First-principles data

DFT (r2SCAN) gives monoclinic AlBiS2 [P2/c] a DOS within ~0.2 eV of E_F of 0.115 states/eV per atom.
r2SCAN+SOC gives cubic CaFeO3 [Pm-3m] (with the lattice vectors of BaFeO3) a DOS within ~0.2 eV of E_F of 0.160 states/eV per atom, a largest local magnetic moment (spin contribution) of 3.506 μB and a magnitude of the largest atomic orbital magnetic moment of 0.011 μB. Experimentally, CaFeO3 (Pnma) has an ordered moment of 3.5 μB (for Fe, the larger of two Fe moments, in a spiral model, at 15 K, by neutron diffraction, on a powder).
AM05 predicts that orthorhombic PtAu5 [Cmmm] (-3.6% (100) biaxial strain) has a DOS within ~0.2 eV of E_F of 0.275 states/eV per atom.
r2SCAN+SOC gives rhombohedral PbSn [R-3m] (ε = -3% along [1-100], all other strain components zero) a DOS within ~0.2 eV of E_F of 0.134 states/eV per atom.
DFT (r2SCAN) gives Ti3Zn2Ga [P4/mmm] a DOS within ~0.2 eV of E_F of 0.898 states/eV per atom.
PBEsol+SOC gives MgSc2Ag [Fm-3m] a DOS within ~0.2 eV of E_F of 1.112 states/eV per atom and a mean Fermi velocity ⟨v_F⟩ of 2.578 10⁵ m/s.
DFT (r2SCAN) predicts that orthorhombic Cd2Ag3 [Immm] (-1.5% axial strain in the [001] direction) has a DOS within ~0.2 eV of E_F of 0.263 states/eV per atom, a ΔE vs. the undeformed cell of 1.141 meV per atom and a uniaxial stress σ (positive in tension) of -1.157 GPa.
AM05 predicts that tetragonal MgY2Cu [P4mm] (with the lattice vectors of MgY2Ag) has a DOS within ~0.2 eV of E_F of 1.268 states/eV per atom, a mean Fermi velocity ⟨v_F⟩ of 2.695 10⁵ m/s and a largest local magnetic moment (spin contribution) of 0.012 μB.
hybrid DFT (HSE06) gives monoclinic TaTi2CN2 [Cm] a DOS within ~0.2 eV of E_F of 0.305 states/eV per atom, a near-E_F spin polarization of 30.21 % and a largest local magnetic moment (spin contribution) of 0.597 μB.
DFT (PBEsol) predicts that cubic MgNiCuZn [F-43m] (external pressure of 2.5 GPa) has a DOS within ~0.2 eV of E_F of 0.404 states/eV per atom and a mean Fermi velocity ⟨v_F⟩ of 8.012 10⁵ m/s.
DFT (r2SCAN) predicts that MnP-type WP [Pnma] (ε = +2% along [100], all other strain components zero) has a DOS within ~0.2 eV of E_F of 0.393 states/eV per atom, a ΔE vs. the undeformed cell of 5.849 meV per atom and a uniaxial stress σ (positive in tension) of 6.254 GPa.
vdW-DF2 predicts that Mo2RhCu [P4/mmm] (on the lattice of Mo2RhPt) has a DOS within ~0.2 eV of E_F of 1.224 states/eV per atom and a mean Fermi velocity ⟨v_F⟩ of 3.165 10⁵ m/s.
hybrid DFT (HSE06) gives rhombohedral Lu2B [R-3m] (with the lattice vectors of Gd2B) a DOS within ~0.2 eV of E_F of 0.696 states/eV per atom and a mean Fermi velocity ⟨v_F⟩ of 3.135 10⁵ m/s.
LAK gives tetragonal NiAl4Ge [P4/mmm] a DOS within ~0.2 eV of E_F of 0.277 states/eV per atom.
hybrid DFT (HSE06) gives trigonal ordered Zr0.5Hf0.5S1.5Te0.5 [P3m1] a DOS within ~0.2 eV of E_F of 0.152 states/eV per atom.
hybrid DFT (HSE06) gives trigonal LuMn2O6 [P-31m] a DOS within ~0.2 eV of E_F of 0.329 states/eV per atom, a near-E_F spin polarization of 100 % and a largest local magnetic moment (spin contribution) of 2.571 μB.